Calculated properties

PBE0 gives villiaumite (NaF) (remark: without LO-TO splitting) a highest optical phonon frequency at Γ of 239 cm^-1. Experiment gives it a highest zone-centre phonon of 250.5 cm⁻¹.